| Formula | Space group | Case | Method | Remark | Result | expt. |
|---|---|---|---|---|---|---|
| rhombohedral RbBiF₄ | R-3m, No. 166 | - | SevenNet-l3i5 (machine-learned potential) | without LO-TO splitting | highest-frequency Γ mode without LO–TO splitting 418 cm^-1 | - |
| 2H-WSe₂ | P6₃/mmc, No. 194 | biaxially strained by -2% in the (0001) plane | optB88-vdW | without LO-TO splitting | highest-frequency Γ mode without LO–TO splitting 300 cm^-1 | unstrained WSe2 (P63/mmc): highest zone-centre phonon = 310 cm⁻¹ (resonant Raman scattering) |
| hexagonal NaAuHg | P-6m2, No. 187 | - | RPBE | - | bulk elastic modulus 36 GPa | - |
| VTiNbO6 | Cm | - | revPBE | - | largest atomic spin magnetic moment 1.345 μB | - |
| monoclinic ZrPbSi₂Ge₄ | Pm, No. 6 | - | SevenNet-l3i5 (machine-learned potential) | doubtful: it relaxed to a cell whose proportions differ from the given one's by over 8% | bulk elastic modulus 52 GPa | - |
| monoclinic Fe₆Co₂PtNi₃ | Pm, No. 6 | under biaxial strain of +2.4% in the (001) plane, other dimensions fixed | PBE | doubtful | elastic strain energy 16.04 meV per atom | - |
| trigonal ordered CdSe₀.₇₅Te₀.₂₅ | P3m1, No. 156 | - | SevenNet-l3i5 (machine-learned potential) | - | G_VRH 12.32 GPa; Hill Young's modulus E_H 33.53 GPa; C11 56.94 GPa; C12 34.87 GPa; C13 27.89 GPa; C33 66.72 GPa | - |
| Sn2NbSe3Te3 | P3m1 | on the lattice of Sn2VSe3Te3 | r2SCAN+rVV10 | - | density of electronic states g(E) within roughly 0.2 eV on either side of the Fermi level 0.519 states/eV per atom | - |
| tetragonal PbMn₂GeO₆ | P4mm, No. 99 | - | PBEsol | - | net magnetization 0.6 Bohr magnetons per atom | - |
| semi-Heusler MnCuSb | - | - | CHGNet 0.3.0 (machine-learned potential) | not the ground state | mean atomic volume 19 Å³/atom | - |
| trigonal ordered GaAs₀.₅Sb₀.₅ | P3m1, No. 156 | using the Al₂AsSb cell parameters | PET-MAD-S 1.6 (machine-learned potential) | without LO-TO splitting | highest-frequency Γ mode without LO–TO splitting 249 cm^-1 | - |
| trigonal AgLiClBr | P3m1, No. 156 | biaxially strained by +3% in the (10-10) plane | HSE06@PBE | - | calculated VBM–CBM gap 3.3 eV | - |
| monoclinic ordered W₀.₂₅Mo₀.₇₅N | C2/m, No. 12 | biaxially strained by +1.5% in the (001) plane | PBE | - | density of electronic states g(E) within roughly 0.2 eV on either side of the Fermi level 0.487 states/eV per atom; elastic strain energy 10.28 meV per atom; half-trace of the in-plane stress tensor (compression negative) 10.61 GPa | - |
| monoclinic YGa₂AlP₄ | Pm, No. 6 | - | PBE | - | electron effective mass m* 0.12 m0 | - |
| orthorhombic ordered Si₀.₅Sn₀.₅ | I2₁2₁2₁, No. 24 | - | HSE06@PBE | - | calculated VBM–CBM gap 0.7 eV | - |
| tetragonal ordered In₀.₁₂₅Ga₀.₆₂₅Sc₀.₂₅N | P-42m, No. 111 | uniaxial [001] strain of -1% | PET-OMAD-S (machine-learned potential) | - | mean atomic volume 13 Å³/atom | - |